Simulation summary

compound  symmetry  functional  volume [Å³ per atom]  experimental value
MgSb2Te4  R-3m  r2SCAN+D4  31.7  -
Ba₃MgS₃Te₂  P6₃/m, hexagonal  HSEsol  29.5  -
AsBiHf₄Sb₂Ta₈  Pmm2, orthorhombic  r2SCAN meta-GGA  19.6  -
lithium hafnium nitride (LiHf₃N₄)  I4/mmm, tetragonal  r2SCAN meta-GGA  11.1  -
intermetallic Co₅Pt  R3̄m, rhombohedral  r2SCAN meta-GGA  11.6  -
As₂In₄Se₉  P31m, trigonal  r2SCAN+rVV10  24.8  -
BiCO3  R3m  rev-vdW-DF2  14.2  -
FO₇Zr₄  P4̄3m, cubic  r2SCAN meta-GGA  11.2  -
As₇LiNa₆S₁₄Sc₁₄  R3, rhombohedral  r2SCAN+rVV10  20.3  -
Sc3ZrNb2N6  Cmcm  r2SCAN meta-GGA  11.1  -
Mg2SiO4  Fd-3m  r2SCAN meta-GGA  9.4  volume = 9.36 Å³/atom (diffraction)
PbBi2  P-3m1  r2SCAN+rVV10  33.4  -
AsLaO₆Si  P6̄c2, hexagonal  r2SCAN meta-GGA  11.6  -
platinum titanium nitride (PtTi₄N₃)  P6₃/mmc, hexagonal  r2SCAN meta-GGA  11.1  -
MoS₂Se₂W  Pm, monoclinic  r2SCAN+rVV10  19.3  -
vulcanite copper(II) telluride  -  optB86b-vdW  22.6  volume = 21.37 Å³/atom (diffraction)
In3BO3  P63/m  r2SCAN+rVV10  15.6  -
sodium copper sulfide (NaCu₃S₂)  P3̄m1, trigonal  r2SCAN+rVV10  20.1  -
As₂Ge₃Si₄Zn  I4̄m2, tetragonal  r2SCAN meta-GGA  21.4  -
CuPd3O4  Fmmm  r2SCAN+U  12.1  -
rhodium telluride (Rh₂Te)  I4/mmm, tetragonal  r2SCAN meta-GGA  18.5  -
iron cobalt beryllium silicide (FeCo₂Be₃Si₂)  P4/mmm, tetragonal  r2SCAN meta-GGA  9.4  -
beryllium gallium sulfide (BeGa₄S₇)  Imm2, orthorhombic  r2SCAN meta-GGA  20.4  -
gallium tungsten nitride (Ga₂WN₄)  R3̄, rhombohedral  r2SCAN meta-GGA  13.7  -
indium sulfide (In₃S₄)  Fd3̄m, cubic  r2SCAN meta-GGA  24.1  volume = 22.02 Å³/atom (diffraction)
nickel aluminum boride (Ni₂AlB₂)  Cmmm, orthorhombic  r2SCAN meta-GGA  9.1  -
TiNb2Ga  Ama2  r2SCAN meta-GGA  16.9  -
Ca2Th4P5  P-3m1  DFT (PBEsol)  26.5  -
CsCuHfTe3  Cmcm  r2SCAN+rVV10  31.6  -
lanthanum gallium antimonide (La₆Ga₂₄Sb₂₉)  P3̄m1, trigonal  DFT (PBEsol)  29.4  -
barite (barium sulfate)  -  r2SCAN meta-GGA  14.5  volume = 14.45 Å³/atom (diffraction)
tantalum vanadium oxide (TaV₃O₁₀)  Pc, monoclinic  r2SCAN+U  10.7  -